Formula; Symmetry; Case; expt.; Functional; Remark; Atomic volume [A^3/atom]
ZnO; F-43m, #216; -4.5% equibiaxial strain in (110); unstrained ZnO (P63mc): volume = 11.80 Å³/atom (diffraction); LDA; -; 10.9
AlGaBP3; P3m1, #156; -; -; PET-MAD-S 1.6 (machine-learned potential); -; 17.4
cubic PbTiO3; Pm-3m; started as Pm-3m; PbTiO3 (P4mm): volume = 12.63 Å³/atom (diffraction); SCAN; -; 12.2
MoTe2; P2_1/m, #11; +1% equibiaxial strain in (001); unstrained MoTe2 (P63/mmc): volume = 24.96 Å³/atom (diffraction); PBE+D3(BJ); -; 24.5
Hg2Sr; P6/mmm, #191; -; volume = 27.13 Å³/atom (diffraction); LDA; doubtful: the pseudopotential, basis or grid may have caused an error; 25.2
CuBaF4; Cmc2_1, #36; -3% [001] uniaxial strain; unstrained CuBaF4 (Cmc21): volume = 14.46 Å³/atom (diffraction); PET-OMAD-S (machine-learned potential); -; 14.0
ordered InSe0.5S0.5; Pm, #6; -1% [100] uniaxial strain; -; PBE+D3(BJ); -; 27.6
TiLi4O4; Cmcm, #63; -; -; rigid-ion Morse (force field); -; 10.1
Ti2SiGe; P2/m; -; -; PET-OMAD-S (machine-learned potential); -; 14.8
ordered Ga0.5Al0.5As0.5Sb0.5; R3m, #160; +1% equibiaxial strain in (10-10); -; PET-MAD-S 1.6 (machine-learned potential); -; 26.2
PtNa2GeO4; P-3m1, #164; -; -; PBEsol; -; 14.2
w-BN; -; -; BN (F-43m): volume = 5.91 Å³/atom (diffraction); PW91; -; 6.0
cubic ZrO2; -; -; volume = 11.34 Å³/atom (diffraction); PBE; -; 11.2
L12 PtNi3; Pm-3m; -; -; r2SCAN; -; 11.9
ordered Al0.75Ga0.25Sb; P-43m, #215; -; -; PET-OMat-S (machine-learned potential); -; 30.2
NbZr2HfO8; R-3m, #166; under 2.5 GPa; -; PBEsol; -; 10.5
NiCo4Ge; P-6m2, #187; under 5 GPa; -; PET-OMat-S (machine-learned potential); -; 11.1
VTaCSi; R3m, #160; +1.5% equibiaxial strain in (0001); -; MACE-MPA-0 (machine-learned potential); -; 13.2
ordered HgS0.2Se0.8; R3m, #160; -2% [0001] uniaxial strain; -; Stillinger-Weber (force field); -; 27.3
Al2Co; P-3m1, #164; -; -; EAM (force field); -; 13.3
CuAu-ordered Ga0.5Al0.5N; P-4m2, #115; -1% equibiaxial strain in (001); -; SCAN; -; 10.9
Hg2SnCdSe4; Pmmm, #47; -4.5% equibiaxial strain in (001); -; PBEsol; -; 22.6
ZnPbO2; P4mm, #99; -; -; rev-vdW-DF2; -; 16.4
Ti2CaGeO6; Fm-3m, #225; under 6 GPa; -; PBEsol; -; 11.0
HfSiO4; P2_1/c, #14; -; HfSiO4 (I41/amd): volume = 10.73 Å³/atom (diffraction); r2SCAN; -; 9.9
RbCd4As3; R-3m; -1% biaxial strain in the (0001) plane; unstrained RbCd4As3 (R-3m): volume = 26.70 Å³/atom (200 K, diffraction); LDA; -; 25.0
cubic TiBaO3; -; -0.5% [110] uniaxial strain; unstrained TiBaO3 (Pm-3m): volume = 12.86 Å³/atom (diffraction); PET-MAD-S 1.6 (machine-learned potential); -; 12.7
FeAs4; C2/c, #15; +3% equibiaxial strain in (100); -; SevenNet-l3i5 (machine-learned potential); -; 19.2
C3Si5; Pm, #6; -; -; PBEsol; -; 12.5
Sn2SrPbO6; Fm-3m, #225; -; -; PBEsol; -; 13.5
ordered Si2.5Ge0.5N4; Pm, #6; +1.5% equibiaxial strain in (001); -; GFN1-xTB (tight binding); -; 11.8
In7N2P3As2; Cm, #8; -0.5% equibiaxial strain in (010); -; MACE-MPA-0+D3(BJ) (machine-learned potential); -; 22.9